Task: estimate the MS-PBEl result for Cr incorporated on the Ge sublattice (Cr(Ge)) in hexagonal GeNi2 (P63/mmc, No. 194) (x_Cr = 25%).
Answer: density of states N(E) averaged over approximately E_F ± 0.4 eV 0.679 states/eV per atom, spin polarisation of the electronic states near the Fermi level 2.12 %, total magnetic moment per cell 3.926 μB and maximum atom-resolved spin moment 2.798 μB

Q: What does HSE06 give for Bi incorporated on the Mg sublattice (Bi(Mg)) in chalcopyrite GeMgP2 (1 out of 10) (remark: doubtful: it includes the strain energy of another functional's geometry)?
A: The energy of substitution is 3.48 eV.

Experimentally, CdO4Zn3 (alloy, P63mc) has a band gap of 2.46 eV (film, near-band-edge luminescence).
Q: What does HSE06 give for Mg incorporated on the Zn sublattice (Mg(Zn)) (site 2 of 3) in monoclinic CdO4Zn3 (Pm, No. 6) (1 out of 12)?
A: The calculated max. energy gap near E_F is 2.047 eV and the calculated gap between the highest occupied and lowest unoccupied levels is 2.047 eV.

Q: What does BEEF-vdW give for the (10-10) surface of trigonal CoIr2Ru3 (P-3m1, No. 164) (6.9 Å thick layer)?
A: The magnetization M is 0.31 μ_B/atom.

Q: What does PBEsol give for Bi incorporated on the Si sublattice (Bi(Si)) (next to 1 Co, 7 Sc and 1 Si) in monoclinic CoSc2Si2 (C2/m, No. 12) (x_Bi = 25%)?
A: The density of states N(E) averaged over approximately E_F ± 0.4 eV is 0.653 states/eV per atom.

Q: What does LDA+U give for a sheet of CuO2 (R-3m) (1 layer)?
A: The density of states N(E) averaged over approximately E_F ± 0.2 eV is 1.560 states/eV per atom.

Task: estimate the PBEsol result for the (100) surface of tetragonal Hf2N4NbTi (I-4m2, No. 119) (11.0 Å thick layer).
Answer: γ_surf 1.52 J/m^2

Task: estimate the r2SCAN+rVV10 result for the (010) surface of monoclinic C3Mg2 (C2/m, No. 12) (7.0 Å thick layer) (remark: doubtful: it includes the strain energy of another functional's geometry).
Answer: γ_surf 0.95 J/m^2

Q: What does HSE06 give for a neutral H interstitial defect (H(i)) in orthorhombic CdMg6O8Zn (Cmmm, No. 65) (32-atom supercell)?
A: The calculated max. energy gap near E_F is 2.678 eV and the calculated gap between the highest occupied and lowest unoccupied levels is 0.000 eV.

Task: estimate the PBEsol+U+SOC result for monoclinic AsCrS4 (C2/m, No. 12).
Answer: electron effective mass 0.57 m₀

Task: estimate the HSE06 result for monoclinic Mg2O7Zn5 (Cm, No. 8).
Answer: calculated max. energy gap near E_F 3.026 eV and calculated gap between the highest occupied and lowest unoccupied levels 3.026 eV

Task: estimate the LDA result for cubic MnRhSb (F-43m, No. 216).
Answer: density of states N(E) averaged over approximately E_F ± 0.2 eV 0.648 states/eV per atom, mean carrier speed at the Fermi energy 3.889 10⁵ m/s, spin polarisation of the electronic states near the Fermi level 27.34 % and maximum atom-resolved spin moment 3.293 μB

Task: estimate the rev-vdW-DF2 result for triclinic PdS4Sn (P-1, No. 2).
Answer: atomic volume 20.5 Å³/atom

Task: estimate the PBEsol result for Li incorporated on the Au sublattice (Li(Au)) in trigonal Ag7Au3Zn (P3, No. 143) (1 out of 9) (remark: doubtful).
Answer: density of states N(E) averaged over approximately E_F ± 0.4 eV 0.251 states/eV per atom

Q: What does HSE12s give for the (100) surface of tetragonal Te2Y (P4/nmm, No. 129) (15.3 Å thick layer)?
A: The E_vac − E_F is 5.06 eV.

Q: What does r2SCAN+rVV10 give for the (100) surface of orthorhombic MnN3Zn2 (Cmc21, No. 36) (9.4 Å thick layer) (remark: not the ground state)?
A: The magnetization M is 0.33 μ_B/atom.

Q: What does TM give for Ta3Ru4Al (P4/mmm)?
A: The atomic volume is 15.1 Å³/atom.

Task: estimate the HISS result for hexagonal Al3CuNb2 (P63/mmc, No. 194).
Answer: density of states N(E) averaged over approximately E_F ± 0.4 eV 0.185 states/eV per atom, G_Hill 130.7 GPa, isotropic Young's modulus in the Voigt–Reuss–Hill (VRH) scheme 311.6 GPa, c11 335.6 GPa, c12 68.59 GPa and c13 85.90 GPa

Task: estimate the LDA result for Sc substituting for Al in Co2AlSi2 (P-3m1) (1 in 9) (remark: doubtful: it includes the strain energy of another functional's geometry).
Answer: energy of substitution 0.43 eV

Q: What does vdW-DF3-opt1 give for Ge incorporated on the In sublattice (Ge(In)) in cubic AuCu4In (F-43m, No. 216) (1 out of 4)?
A: The density of states N(E) averaged over approximately E_F ± 0.4 eV is 0.353 states/eV per atom.

Q: What does HSE06 give for neutral antisite Ge on the Si sublattice (Ge(Si)) (site 3 of 5) in monoclinic Ge4Si5Sn3 (Pm, No. 6) (24-atom supercell)?
A: The calculated max. energy gap near E_F is 0.415 eV and the calculated gap between the highest occupied and lowest unoccupied levels is 0.415 eV.

Task: estimate the PBEsol result for neutral antisite Ir on the Si sublattice (Ir(Si)) (next to 1 Ir, 7 Ru and 6 Si) in orthorhombic IrRu7Si8 (Fmmm, No. 69) (32-atom supercell, elemental reference states).
Answer: ΔE_f 3.00 eV

Task: estimate the HSE06 result for monoclinic BCu2GaS3Se (Cc, No. 9).
Answer: calculated band-gap energy 0.80 eV

Q: What does vdW-DF3-opt2 give for neutral antisite Se on the P sublattice (Se(P)) in rhombohedral GaP3Se4Y8 (R-3m, No. 166) (32-atom supercell, elemental reference states) (remark: doubtful: it includes the strain energy of another functional's geometry)?
A: The ΔE_f is -0.27 eV.